Computed values

r²SCAN+rVV10 predicts that massicot (lead(II) oxide) ([010] axis strained uniaxially by +1%) has a longest distance from O to its first shell of neighbours of 2.466 Å and a mean transverse strain of -0.162 %.
WC gives W6CoMn2Ni3 in P4mm a density of states within about 0.4 eV of the Fermi level of 0.882 states/eV per atom, a spin polarisation near the Fermi level of -9.05 % and a largest spin moment on one atom of 1.795 μB.
PET-OMat-S (machine-learned potential) predicts that orthorhombic ScB₃N₄ in #38 (chemically ordered, Imm2) (remark: doubtful: a label or description may not fit the structure that was computed) has an energy relative to the P-43m order of -237.4 meV/atom.
r2SCAN meta-GGA gives Os2PO5 in I41/amd (-2% uniaxial strain along [001]) (remark: doubtful) an energy relative to the unstrained cell of 2.262 meV/atom.
TASK predicts that trigonal Pb₅TaSb₃O₁₅ in #156 has a computed smallest direct gap of 2.418 eV.
SevenNet-l3i5 (machine-learned potential) predicts that trigonal NaBaVF₆ in #149 (under biaxial strain of +1% in the (0001) plane) has a volume of 17.4 Å³ per atom.
r2SCAN meta-GGA predicts that cubic NaAc₂FeSe₆ in #225 has a density of states within about 0.2 eV of the Fermi level of 0.404 states/eV per atom, a spin polarisation near the Fermi level of -29.17 % and a largest spin moment on one atom of 2.911 μB.
vdW-DF3-opt2 predicts that cubic MgTaRuPt in #216 has a volume of 15.6 Å³ per atom.
PET-MAD-S 1.6 (machine-learned potential) predicts that monoclinic In₃Ga₂N₂Sb₃ in #5 has a bulk modulus of 68 GPa.
DFT (PBEsol) gives cubic EuMg₅ in #216 an energy of formation of -0.03 eV per atom.
DFT (PBEsol) predicts that tetragonal CrPd₂Ni in #119 has a net moment of 0.00 μB per atom.
r2SCAN meta-GGA predicts that CuInSbS4 in Imma has an energy of formation of -0.47 eV per atom.
DFT (PBEsol) gives rhombohedral ScTi₂VO₆ in #146 (R3 ordering, 25% unlike pairs) (remark: doubtful) a volume of 10.4 Å³ per atom.
HSE06 hybrid DFT gives tetragonal RbNa₂VO₄ in #121 (lattice fixed to that of KNa₂VO₄) a computed smallest direct gap of 5.644 eV.
MACE-MPA-0 (machine-learned potential) gives rhombohedral Mo₇Co₆ in #166 a shear modulus (Hill average) of 95.26 GPa, a Young's modulus (Hill average) of 250.7 GPa, an elastic constant C11 of 363.0 GPa, an elastic constant C12 of 157.5 GPa, an elastic constant C13 of 156.4 GPa and an elastic constant C33 of 376.0 GPa.
r2SCAN meta-GGA gives hexagonal PuNi₅ in #191 a net moment of 1.06 μB per atom.
r2SCAN meta-GGA predicts that Ta4MnRu in Pmmn has a computed band gap of 0.00 eV.
HSE06 hybrid DFT gives tetragonal Ni₂AuCuIn₈ in #89 a computed band gap of 0.00 eV.
MACE-MPA-0 (machine-learned potential) predicts that Ba2TaPbO6 in P4/mmm has an elastic constant C44 of 40.30 GPa, a Poisson's ratio (Hill average) of 0.289, a longitudinal speed of sound in a polycrystal of 4.908 km/s, a transverse speed of sound in a polycrystal of 2.672 km/s and an elastic Debye temperature of 351.0 K.
SOGGA11 gives monoclinic Ca₂LaYMg₄Si₄ in #12 a density of states within about 0.4 eV of the Fermi level of 0.349 states/eV per atom.
r2SCAN meta-GGA predicts that CuAg6Sb2 in P-62m has a volume of 19.7 Å³ per atom.
r²SCAN+SOC gives tetragonal Ca₂ReO₄ in #139 (lattice fixed to that of Ca₂MnO₄) a density of states within about 0.2 eV of the Fermi level of 0.220 states/eV per atom.
DFT (PBEsol) gives tetragonal FeCoNi₄Zn₂C₂ in #139 an elastic constant C33 of 492.5 GPa, an elastic constant C44 of 91.64 GPa, a Poisson's ratio (Hill average) of 0.311, a longitudinal speed of sound in a polycrystal of 6.670 km/s, a transverse speed of sound in a polycrystal of 3.492 km/s and an elastic Debye temperature of 536.6 K.
HSE06 hybrid DFT gives η-AuSn₄ in #68 an energy of formation of -0.01 eV per atom. When AuSn4 (Aea2) is measured, the formation enthalpy is -39.5 kJ/mol (by solution calorimetry).
DFT (PBEsol) predicts that trigonal PtCo₅Ni₄ in #156 has a density of states within about 0.2 eV of the Fermi level of 1.141 states/eV per atom, a spin polarisation near the Fermi level of -69.63 % and a largest spin moment on one atom of 1.772 μB.
HSE06 hybrid DFT predicts that CsNaZnS2 in C2/c (+1.5% uniaxial strain along [100]) has a mean electron mass of 0.27 electron masses.
r2SCAN meta-GGA gives LaMn2In2B in P4/mmm an energy of formation of -0.28 eV per atom.
SevenNet-l3i5 (machine-learned potential) predicts that tetragonal HfSi₃C₂Ge₂ in #115 has an elastic constant C11 of 180.5 GPa, an elastic constant C12 of 62.39 GPa, an elastic constant C13 of 106.5 GPa, an elastic constant C33 of 249.3 GPa and an elastic constant C44 of -146.5 GPa.
TASK predicts that monoclinic C₅H₅NO₃S in #14 (P = 6 GPa) has a mean electron mass of 1.69 electron masses.
AM05 gives MgHgSi2P4 in I-4 a computed smallest direct gap of 1.507 eV.
GW (G₀W₀@PBEsol) predicts that orthorhombic RbHg₂InTe₄ in #23 has a computed smallest direct gap of 2.190 eV.
DFT-LDA predicts that tetragonal RuIrNi₂Cu₈ in #139 has a density of states within about 0.4 eV of the Fermi level of 0.854 states/eV per atom.